Simulation summary

formula  space group  theory  remark  theoretical band gap [eV]  lab value
kesterite-type ZnCu2SiS4  -  an optimally tuned hybrid with spin-orbit coupling  -  3.24  ZnCu2SiS4 (α, orthorhombic): band gap 3.04 eV
CdZn2Se3  Cmc21  hybrid DFT (HSE06)  -  2.14  -
tetragonal BeF2  No. 137  hybrid DFT (HSE06)  -  11.22  -
trigonal Sr2Na2N  No. 164  DFT (r2SCAN)  -  0.00  -
NdInO3  P63cm  r2SCAN+rVV10  4f levels left out  2.63  NdInO3 (Pnma): optical gap 4.13 eV (powder, diffuse reflectance)
tetragonal Be31ZnO32  No. 119  hybrid DFT (HSE06)  -  8.54  -
Cd4Te3S  P3m1  DFT (r2SCAN)  -  0.71  -
orthorhombic CuLa2SbSe4S  No. 62  hybrid DFT (HSE06)  -  0.90  -
monoclinic MoPbO4  No. 14  hybrid DFT (HSE06)  -  3.68  -
VO  Cmcm  hybrid DFT (HSE06)  -  3.37  -
orthorhombic KGeH3  No. 62  hybrid DFT (HSE06)  -  3.74  -
tetragonal Re4V2Nb8O7  No. 123  hybrid DFT (HSE06)  -  0.00  -